Computed values

rVV10 predicts that ordered In0.75Ga0.25Se0.75S0.25 in P3m1 has a volume of 28.7 Å³/atom.
rev-vdW-DF2 predicts that 3R-molybdenum ditelluride has a volume of 25.7 Å³/atom. Experiment gives MoTe2 (P63/mmc) a volume of 24.96 Å³/atom (diffraction).
LAK gives ordered InSe0.5S0.5 in Pmn2_1 a volume of 29.2 Å³/atom.
rev-vdW-DF2 predicts that GaBPSb in R3m has a volume of 18.7 Å³/atom.
GFN1-xTB (tight binding) predicts that V2CN in R-3m has a volume of 8.5 Å³/atom.
MACE-MPA-0 (machine-learned potential) gives smithsonite (ZnCO3) in R-3c (-0.8% biaxial strain in the (0001) plane) a volume of 9.8 Å³/atom. Measurements on unstrained ZnCO3 (R-3c) find a volume of 9.39 Å³/atom (diffraction).
PET-MAD-S 1.6 (machine-learned potential) gives ordered YIn0.5Ga1.5N3 in P31m (biaxially strained by -2% in the (0001) plane) a volume of 14.0 Å³/atom.
r2SCAN meta-GGA gives RbN2 in I4/mmm (+1.5% biaxial strain in the (100) plane) a volume of 21.7 Å³/atom.
DFT (PBEsol) gives TaSi5Ge6 in C2 a volume of 22.0 Å³/atom.
DFT (PBE) predicts that Li2AgAl3O6 in C2/m (-2.4% biaxial strain in the (001) plane) has a volume of 9.2 Å³/atom.
PET-MAD-S 1.6 (machine-learned potential) predicts that SnSeN2S in I-4m2 ([110] axis strained uniaxially by +2%) has a volume of 15.6 Å³/atom.
BLYP predicts that Hg2CrGe2 in Imm2 has a volume of 24.6 Å³/atom.
MACE-MPA-0 (machine-learned potential) predicts that NaLaSn2O6 in P4/mmm has a volume of 13.6 Å³/atom.
DFT (PBEsol) gives AgCu2Pt in F-43m (at a pressure of 6 GPa) a volume of 13.4 Å³/atom.
DFT (PBE) gives Cr3FeSi4 in R3 (biaxially strained by +2.4% in the (0001) plane) a volume of 12.3 Å³/atom.
CHGNet 0.3.0 (machine-learned potential) predicts that layered perovskite Sr2RuO4 in I4/mmm has a volume of 14.1 Å³/atom. When Sr2RuO4 (I4/mmm) is measured, the volume is 13.75 Å³/atom (diffraction).
DFT-LDA gives zinc gallate spinel ([111] axis strained uniaxially by +2.4%) a volume of 10.3 Å³/atom.
MACE-MPA-0 (machine-learned potential) predicts that HfMoCN in R3m has a volume of 11.0 Å³/atom.
DFT-LDA gives CdAl2CSi in P3m1 (at a pressure of 3 GPa) a volume of 16.1 Å³/atom.
DFT (PBEsol) gives L10 FePd in P4/mmm (no spin) a volume of 12.3 Å³/atom.
PET-OMAD-S (machine-learned potential) gives ordered In0.5Al0.5P0.5As0.5 in Pmm2 a volume of 24.0 Å³/atom.
r2SCAN meta-GGA predicts that gamma-nickel (at a pressure of 12 GPa) has a volume of 10.0 Å³/atom. Experimentally, Ni (Fm-3m) at ambient pressure has a volume of 10.94 Å³/atom (293 K, diffraction).
PET-OMat-S (machine-learned potential) gives ordered ZrCoSb0.75As0.25 in P-43m a volume of 18.4 Å³/atom.
DFT (PBE) predicts that fcc platinum hydride has a volume of 9.2 Å³/atom.